## cubic Si$_{3}$N$_{4}$, -0.8% biaxial strain in the (110) plane
HSE06@PBE results
calculated band gap: 4.69 eV
experiment: unstrained Si3N4 (Fd-3m): band gap = 4.85 eV (powder, soft X-ray emission and absorption)

## MgSnO$_{2}$ (P4mm), at 6 GPa
LDA (VWN) results
calculated band gap: 0.69 eV

## GeSiO$_{4}$ (I-4)
PBE0@PBE results
calculated band gap: 7.30 eV

## stishovite (SiO2) (P42/mnm)
PBE+D3(BJ) results
calculated band gap: 5.41 eV
experiment: optical gap = 8.75 eV (single crystal, 290 K, optical absorption threshold)

## InSc$_{2}$AlN$_{4}$ (P-4m2), -0.75% biaxial strain in the (001) plane
r2SCAN0 results
calculated band gap: 3.92 eV

## SnSiO$_{4}$ (P2$_{1}$/c), on the lattice of SnGeO4
PBE0@PBE results
calculated band gap: 3.37 eV

## Sc$_{3}$Ga$_{2}$N$_{5}$ (I4/mmm), on the lattice of Sc3In2N5
HSE03 results
calculated band gap: 0.86 eV

## hexagonal Mg$_{2}$Ni, +2.4% biaxial strain in the (10-10) plane
DFT-PBEsol results
calculated band gap: 0.00 eV

## GaAl3As3P (R3m)
GW (G₀W₀@PBEsol) results
calculated band gap: 1.82 eV

## MgAg6Cl8 (Fm-3m), -0.8% biaxial strain in the (110) plane
PBEsol+D3 results
calculated band gap: 1.19 eV

## Mn$_{2}$P (P-62m), spins ferromagnetic
DFT-PBE results
calculated band gap: 0.00 eV
experiment: Mn2P (P-62m): band gap = 0 eV (a metal, no gap)

## NaCl-type LaN, +2% biaxial strain in the (001) plane
DFT-PBEsol results
calculated band gap: 0.00 eV

## Ti$_{2}$MoNbRu$_{4}$ (Pmmm), -2.4% biaxial strain in the (100) plane
WC results
calculated band gap: 0.00 eV

## wurtzite CdS, +3% uniaxial strain along [11-20], other dimensions held
DFT-PBEsol results
calculated band gap: 0.99 eV
experiment: unstrained CdS (P63mc): band gap = 2.53 eV (298 K)

## InGaSe$_{2}$ (P-6m2)
hybrid DFT (HSE06) results
calculated band gap: 1.29 eV

## AlN (F-43m)
GW (G₀W₀@PBE) results
calculated band gap: 4.64 eV
experiment: band gap = 5.4 eV (zincblende, 0 K)

## Cu2InAlSe4 (I-4), +3% uniaxial strain along [100]
DFT-PBE results
calculated band gap: 0.29 eV

## orthorhombic PtSi (Pnma), +2% uniaxial strain along [010]
WC results
calculated band gap: 0.00 eV
experiment: unstrained PtSi (B31, Pnma): band gap = 0 eV (a metal, no gap)

## InGaAlAs$_{3}$ (Cm)
HSE06@PBE results
calculated band gap: 0.75 eV

## Hf2ZrS6 (R-3), +2% biaxial strain in the (0001) plane, other dimensions held
DFT (r2SCAN) results
calculated band gap: 1.23 eV

## BaAlSiH (P3m1), +1% biaxial strain in the (0001) plane
HSE06@PBE results
calculated band gap: 1.07 eV

## Al$_{2}$PAs (P3m1), +1% uniaxial strain along [0001]
r2SCAN+D3(BJ) results
calculated band gap: 1.54 eV

## GeS, free-standing 2D crystal, +1% biaxial strain in its plane
DFT-PBEsol results
calculated band gap: 1.43 eV

## delta′-Ti2N (I41/amd), -2.4% biaxial strain in the (001) plane
DFT-PBEsol results
calculated band gap: 0.00 eV

## Ni2Y (Fd-3m)
DFT-PBEsol results
calculated band gap: 0.00 eV

## CoCuGa2 (Pmn21)
DFT (r2SCAN) results
calculated band gap: 0.00 eV

## SiGe (P63mc)
GFN1-xTB (tight binding) results
remark: doubtful: the gap is so narrow that the bands may be crossed or inverted
calculated band gap: 0.11 eV
experiment: Si0.5Ge0.5 (alloy, amorphous): optical gap = 1.43 eV (film, hydrogenated a-Si,Ge:H, about 50 at.% Ge, magnetron sputtered, Tauc plot)

## cubic HfO$_{2}$ (Fm-3m)
HSE06@PBE results
calculated band gap: 5.63 eV
experiment: HfO2 (phase not stated): band gap = 6.0 eV (gate oxide)

## Sr2NbAuO6 (Fm-3m)
PBE+rVV10L results
calculated band gap: 0.00 eV

## AgLaNb2O7 (I-4m2), at 5 GPa
B3LYP results
calculated band gap: 2.33 eV

## SnSiC$_{2}$ (P3m1), +2.4% biaxial strain in the (0001) plane
hybrid DFT (HSE06) results
calculated band gap: 1.99 eV

## PtCu2Al (R-3m), on the lattice of NiCu2Al
WC results
calculated band gap: 0.00 eV